DFT results

We ran r2SCAN+rVV10 on MnFePtNi [Pmmm] and found that its magnetic moment is 0.00 μB/atom.
We ran PBE on Pb2HfTiO6 [P4mm] and found that its lowest optical phonon at the zone centre (negative if imaginary) is 42.38 cm⁻¹, its mean electronic relative permittivity is 6.268, its long-wavelength refractive index (mean over directions) is 2.504 and its birefringence (extraordinary less ordinary index) is -0.090.
We ran optB88-vdW on orthorhombic ordered Ta$_{0.5}$Nb$_{0.5}$Si [Immm] and found that its density of states within about 0.2 eV of the Fermi level is 0.480 states/eV per atom and its mean Fermi velocity is 7.435 10⁵ m/s.
We ran PBEsol on Sc$_2$InC MAX phase and found that its density of states within about 0.2 eV of the Fermi level is 0.538 states/eV per atom.
When trigonal PtZnGe$_2$ [P-3m1] is calculated with PET-OMAD-S (machine-learned potential), the shear modulus (Hill average) is 12.89 GPa, the Young's modulus (Hill average) is 36.81 GPa, the elastic constant C11 is 89.23 GPa, the elastic constant C12 is 80.90 GPa, the elastic constant C13 is 62.20 GPa and the elastic constant C33 is 210.8 GPa.
We ran PBE+rVV10L on monoclinic ordered Co$_2$Hf$_{0.5}$Zr$_{0.5}$Si$_2$ [C2/m] (remark: doubtful: it includes the strain energy of another functional's geometry) and found that its formation energy is -0.80 eV/atom.
When rhombohedral ordered Sc$_{0.6}$In$_{0.4}$N [R-3m] is calculated with MACE-MPA-0+D3(BJ) (machine-learned potential), the lowest optical phonon at the zone centre (negative if imaginary) is 78.96 cm⁻¹.
When tetragonal Li$_4$SrSe$_2$I$_2$ [P4/mmm] (uniaxial [110] strain of +1%) is calculated with HSEsol, the theoretical band gap is 2.99 eV.
We ran PBEsol on La2ScAlO6 [P4/mmm] (at 6 GPa) and found that its volume is 11.6 Å³/atom.
When hexagonal MoSSe [P-6m2] ((0001)-plane biaxial strain: -2.4%, cell clamped out of plane) is calculated with GW (G0W0 from PBE) (remark: doubtful), the theoretical band gap is 1.15 eV. Measurements on MoSSe (Janus 1H monolayer, P3m1) find an optical gap of 1.75 eV (monolayer, 77 K, photoluminescence).
We ran r2SCAN on wurtzite cadmium sulphide (+1.5% equibiaxial strain in (0001)) and found that its theoretical band gap is 1.48 eV. As measured, unstrained CdS (hexagonal, P63mc) has a band gap of 2.42 eV.
We ran PBEsol+D3 on monoclinic K$_4$AgAuSbAs [Cm] and found that its hole mass (harmonic mean over directions) is 1.354 m_e.
When monoclinic W$_2$MoSi$_6$ [C2/m] is calculated with BLYP (remark: doubtful), the density of states within about 0.2 eV of the Fermi level is 0.084 states/eV per atom.
We ran HSE06@PBE on monoclinic SbPN$_2$Cl$_4$ [Cm] and found that its theoretical smallest direct gap is 3.904 eV.
We ran MACE-MPA-0 (machine-learned potential) on Pb5OS4 [I4/mmm] and found that its lowest optical phonon at the zone centre (negative if imaginary) is -169.4 cm⁻¹.
We ran PET-OMAD-S (machine-learned potential) on monoclinic AlBNP [Cm] (uniaxial [001] strain of +0.5%) and found that its volume is 11.8 Å³/atom.
We ran PBE on Ba2OI2 [Cmmm] (+2% uniaxial strain along [010]) and found that its lattice constant a is 6.128 Å, its lattice constant b is 15.30 Å, its lattice constant c is 3.887 Å, its density is 4.963 g/cm³, its mean distance to the nearest neighbour is 3.060 Å and its shortest distance from Ba to its first shell of neighbours is 2.629 Å.
When Zn2Sb [P4/nmm] is calculated with PBEsol, the density of states within about 0.2 eV of the Fermi level is 0.447 states/eV per atom.
When tetragonal RbAgO [I4/mmm] is calculated with PET-OMAD-S+D3(BJ) (machine-learned potential), the volume is 22.5 Å³/atom. As measured, it has a volume of 23.74 Å³/atom (diffraction).
We ran TPSS on AlBN2 [R3m] (+1% biaxial strain in the (0001) plane) (remark: doubtful) and found that its hole mass (harmonic mean over directions) is 0.642 m_e.
We ran r2SCAN on orthorhombic Li$_2$CoCl$_4$ [Cmmm] (uniaxial [100] strain of +1.6%) and found that its magnetic moment is 0.43 μB/atom. When unstrained Li2CoCl4 (Cmmm) is measured, the saturation moment per atom is 0.34 μB (powder, in a saturating field, 2.5 K, SQUID magnetisation at 70 kOe).
When MnP-type nickel monosilicide [Pnma] (-0.5% equibiaxial strain in (001)) is calculated with r2SCAN, the density of states within about 0.2 eV of the Fermi level is 0.241 states/eV per atom, the energy relative to the unstrained cell is 0.724 meV/atom and the mean in-plane stress, positive in tension is -1.766 GPa.
When a 2D sheet of ordered Mo$_{0.75}$W$_{0.25}$Se$_2$ is calculated with PBE, the ionization potential is 5.08 eV.
We ran HSE06@PBE on SnSi5C6 [P3m1] (-2.4% biaxial strain in the (0001) plane) and found that its theoretical band gap is 1.33 eV.